Q: What does PET-OMat-S (machine-learned potential) give for Cs2ZnSnI6 in P4/m, #83 (remark: without LO-TO splitting)?
A: The ω_max(Γ) is 113 cm-1.

Task: estimate the MACE-MPA-0 (machine-learned potential) result for AuCu5I6 in P3m1, #156 (remark: without LO-TO splitting).
Answer: ω_max(Γ) 146 cm-1

Q: What does DFT (PBEsol) give for Mg2HgSTe2 in P3m1, #156 (remark: without LO-TO splitting)?
A: The ω_max(Γ) is 286 cm-1.

Task: estimate the PET-MAD-S 1.6 (machine-learned potential) result for ordered Ta0.25Nb0.75N in Pmm2, #25 (remark: without LO-TO splitting).
Answer: ω_max(Γ) 629 cm-1

Task: estimate the PBE+D3(BJ) result for indium monosulfide (InS) in R3m, #160 (in the InSe lattice) (remark: without LO-TO splitting).
Answer: ω_max(Γ) 260 cm-1
In experiments on unstrained InS (Pnnm), the highest zone-centre phonon is 317.6 cm⁻¹ (single crystal, 300 K, Raman scattering).

Task: estimate the DFT (PBEsol) result for AgCuIn4 in I422, #97 (ε_[001] = +2%, uniaxial) (remark: without LO-TO splitting).
Answer: ω_max(Γ) 177 cm-1

Q: What does MACE-MPA-0 (machine-learned potential) give for ordered Mg2Cd0.5Zn0.5As2 in Pm, #6 (remark: without LO-TO splitting)?
A: The ω_max(Γ) is 256 cm-1.

Task: estimate the PET-OMat-S (machine-learned potential) result for WHfO4 in Cmmm, #65 (remark: doubtful: it relaxed to a cell whose proportions differ from the given one's by over 8%; without LO-TO splitting).
Answer: ω_max(Γ) 737 cm-1

Q: What does DFT (PBEsol) give for GaAlP2 in P3m1 (remark: without LO-TO splitting)?
A: The ω_max(Γ) is 444 cm-1.

Task: estimate the Stillinger-Weber (force field) result for ordered HgSe0.25Te0.75 in P-43m, #215 (remark: without LO-TO splitting).
Answer: ω_max(Γ) 198 cm-1

Task: estimate the DFT (r2SCAN) result for rock-salt ZrN in Fm-3m (+2.4% biaxial strain in the (001) plane, other dimensions held) (remark: without LO-TO splitting).
Answer: ω_max(Γ) 480 cm-1

Q: What does GFN1-xTB (tight binding) give for wurtzite SiGe in P63mc (remark: without LO-TO splitting)?
A: The ω_max(Γ) is 333 cm-1.
Experiment gives Si0.5Ge0.5 (diamond-type random alloy, Fd-3m) a highest zone-centre phonon of 490 cm⁻¹ (film, 300 K, Raman scattering).